First-principles data

formula	symmetry	case	theory	remark	result	observed
AlNaTe2	#140	-	r2SCAN meta-GGA	-	computed lowest direct bandgap 1.78 eV	-
TiMnBi2O6	#146	-	r2SCAN meta-GGA	-	largest local moment 4.04 Bohr magnetons; magnetic polarization J 0.00 T; energy gain of the FM state over the most stable alternative spin configuration -3 meV per magnetic atom	-
stannite ZnCu2SiTe4	-	-	HSE06 hybrid DFT	-	computed VBM–CBM gap 1.0 eV	band gap = 1.47 eV (stannite, 300 K, direct)
Pb2S5	#5	temperature: 300, bands: hse06, carriers: holes, doping: 19	phonons at Γ and the response to a field (r²SCAN+rVV10)	-	effective polar optical phonon energy 17 meV	-
Al2WSiON4	P3m1	-	HSE06 hybrid DFT	-	computed VBM–CBM gap 1.0 eV	-
Mo2MgO7	#15	-	r²SCAN+U	-	volumetric mass density 2.63 g/cm³; energy relative to the most stable decomposition products 45 meV per atom	-
Sr2Bi2ZnTi3O12	Pc	-	r2SCAN meta-GGA	-	volumetric mass density 6.44 g/cm³; E_coh per atom 5.58 eV/atom	-
AlY3Te4Se2	#36	temperature: 900, bands: hse06, carriers: holes, doping: 19	AMSET without the carriers' screening of phonons (r²SCAN's bands fitted to HSE06's, with spin-orbit coupling)	-	thermoelectric power from AMSET for 10¹⁹ holes/cm³ at 900 K 393 μV K⁻¹; AMSET power factor S²σ at optimal hole doping at 900 K 7.5 μW/(cm K²); p-type PF_max (AMSET, best axis, 900 K) 18.0 μW/(cm K²); AMSET peak σS² along the most favorable axis divided by σS² along the least favorable axis at equal p-type doping and 900 K 133.2; maximum p-type thermoelectric figure of merit at 900 K (assumed κL) 0.54	-
Cs2VSbO6	Pnma	temperature: 900, bands: hse06, doping: 19	Boltzmann transport at a constant relaxation time (r²SCAN's bands fitted to HSE06's, with spin-orbit coupling)	-	n-type Seebeck coefficient S (10¹⁹ cm⁻³, 900 K, CRTA) -505 μV K⁻¹; conductivity effective mass m*c for 10¹⁹ cm⁻³ n-type doping at 900 K 1.63 mₑ; n-type complexity factor Nv*K* at 900 K and n = 10¹⁹ cm⁻³ 1.1; peak thermoelectric power factor (PF) for electrons at 900 K with a constant relaxation time of 10 fs 22.1 μW/(cm K²); peak thermoelectric power factor (PF) for electrons along the most favorable axis at 900 K with a constant relaxation time of 10 fs 66.3 μW/(cm K²); n-type power factor anisotropy at 900 K (best-axis peak over worst-axis value at the same doping) 692.8	-
ZnGeTeO6	P312	-	r2SCAN meta-GGA	-	ΔEf -1.4 eV/atom	-
BaMnFeF7	P21/c	-	r²SCAN+U	-	ΔEf -3.2 eV/atom	-
In2Mg2O5	#63	-	HSE06 hybrid DFT	-	net spin moment 0.0 μ_B/atom	-
NaCs2SbF6	#225	-	r2SCAN meta-GGA	-	bulk modulus 37 GPa	-
gamma-TeO2	-	-	HSE06 hybrid DFT	without LO-TO splitting	highest Γ-point phonon frequency 843 cm^-1	TeO2 (alpha-TeO2 tetragonal, P41212): highest zone-centre phonon = 784 cm⁻¹ (single crystal, polarized Raman)
Sn3CuHf5	#193	-	r2SCAN meta-GGA	-	volumetric mass density 11.92 g/cm³; energy relative to the most stable decomposition products -15 meV per atom; E_coh per atom 5.50 eV/atom; DOS at the Fermi level 0.75 per eV per atom	-
TaInO3	#148	-	r²SCANh	-	V/N 18 Å^3/atom	-
wolframite-type MgMoO4	P2/c	-	HSE06 hybrid DFT	-	electronic dielectric constant 4.17; minimum optical phonon frequency at q = 0 105 cm^-1; frequency of the highest optical mode at the Γ point (LO–TO splitting included) 954 cm^-1	-
Zr2MgN3	#71	-	r²SCAN+rVV10	-	absolute reflectance anisotropy between polarizations at 1064 nm 21 points	-
SnBa2	#225	-	r2SCAN meta-GGA	-	V/N 50 Å^3/atom	-
V4MgO9	#85	-	r²SCAN+U	-	phonon mean free path at 50% cumulative lattice thermal conductivity at 300 K (BTE, r2SCAN+U) 1.5 nm; four-phonon contribution to the total scattering rate of heat-carrying phonons at 300 K (BTE, r2SCAN+U) 19.3 %	-
Eu3Cu2In9	Immm	-	r2SCAN meta-GGA	the magnetic order is undecided	net spin moment 0.0 μ_B/atom	-
Fe2BiGdO6	#26	-	HSE06 hybrid DFT	-	computed lowest direct bandgap 3.45 eV; computed fundamental gap including spin–orbit effects 3.38 eV	Fe2BiGdO6 (alloy, Pnma): band gap = 1.8 eV (UV-vis absorption)
Be2Ge3O8	P21/c	-	r2SCAN meta-GGA	-	modulus of elasticity in shear 129 GPa; E 320 GPa	-
ZnFeOF3	P21/m	-	r²SCAN+U	-	bulk modulus 45 GPa	-
YWC2	Pnma	(102) surface	r2SCAN meta-GGA	-	work function Φ 3.3 eV	-
SnO	#19	-	r2SCAN meta-GGA	-	net spin moment 0.0 μ_B/atom	-
Pd3Ag2Zn	P4/mmm	-	r2SCAN meta-GGA	-	ΔEf -0.3 eV/atom	-
NiS	#225	-	r2SCAN meta-GGA	-	net spin moment 0.0 μ_B/atom	-
AlInF6	#149	-	r2SCAN meta-GGA	-	net spin moment 0.0 μ_B/atom	-
Ta3HfGe4As4	#99	-	r2SCAN meta-GGA	-	net spin moment 0.0 μ_B/atom	-
cubic V4GaS8	-	-	r2SCAN meta-GGA	-	computed VBM–CBM gap 0.0 eV	band gap = 0.2 eV (single crystal, 300 K, extrapolation of the optical conductivity edge)
GaInTl2Te4	#125	-	r²SCAN+rVV10	-	V/N 32 Å^3/atom	-